First-principles data

| crystal | symmetry | case | functional | remark | result | lab value |
|---|---|---|---|---|---|---|
| ZnCdHg₆S₄Te₂Se₂ | Cm | - | DFT-HSE06 | doubtful: it includes the strain energy of another functional's geometry | energy relative to the composition-weighted average of CdHg₃S₂TeSe and ZnHg₃S₂TeSe in their Imm2 forms 0.730 meV atom⁻¹ | - |
| Sr₂PtI | P2₁/m | neutral V_{I} center, 32-atom cell, from the pure elements | DFT-HSE06 | doubtful: it includes the strain energy of another functional's geometry | energy of formation 3.3 eV | - |
| PbCl2-type calcium fluoride | - | Rh_{Ca} center, 1 in 8 | GW (G0W0@r2SCAN) | - | computed width of the largest electronic gap close to EF 5.109 eV; computed highest occupied to lowest unoccupied eigenvalue gap 5.109 eV | undoped CaF2 (Fm-3m): band gap = 12.0 eV |
| RuGa2 | Fddd | (001) surface, 6.5 Å film | DFT-HSE06 | doubtful: it includes the strain energy of another functional's geometry | E_surf 1.9 J m-2 | - |
| In4Al4S7I | P1 | close pair | DFT (LDA) | - | DOS within ~0.4 eV of EF 0.062 states/eV per atom | - |
| Mg₃Y₄Bi | R3̄m | (112̄0) surface, 5.3 Å film | DFT-PBEsol | - | E_surf 0.9 J m-2 | - |
| tungsten diarsenide | C2/m | neutral W_{As} center (8-fold site), 36-atom cell | DFT-r2SCAN | - | DOS within ~0.4 eV of EF 0.439 states/eV per atom | - |
| In₄Al₂N₅As | Cm | - | HISS | - | DOS within ~0.4 eV of EF 0.036 states/eV per atom | - |
| CaAg₂S₂ | P3̄m1 | (101̄1) surface, 9.5 Å film | DFT-r2SCAN | - | E_surf 0.4 J m-2 | - |
| hafnium monosilicide | - | slab cut parallel to the (001) plane, about 8 Å thick, with Pt for the outermost Hf | DFT-PBEsol | - | DOS within ~0.2 eV of EF 0.695 states/eV per atom | - |
| Rb₂NaLiTe₂ | P4̄m2 | neutral V_{Te} center, 24-atom cell, from the pure elements | DFT-r2SCAN | - | energy of formation 4.3 eV | - |
| Zr₃S₅Te | P31m | ultrathin sheet, 1 layer | HSE06+D3 | - | computed band gap 1.5 eV | - |
| Fe₂Co₅Ni₄Pd | C2/m | - | PET-OMat-S (machine-learned potential) | - | V/N 11 Å3/atom | - |
| indium monotelluride | - | neutral V_{Te} center in a sheet, 36-atom cell | DFT-HSE06 | doubtful | ionization potential 5.5 eV | - |
| Sr2Ni2SnSi3 | Cm | - | SevenNet-0 (machine-learned potential) | - | enthalpy of formation -0.5 eV atom⁻¹ | - |
| Y2SSeH2 | P-3m1 | (11-20) surface, 9.4 Å film | DFT-HSE06 | - | computed lowest direct bandgap 2.828 eV | - |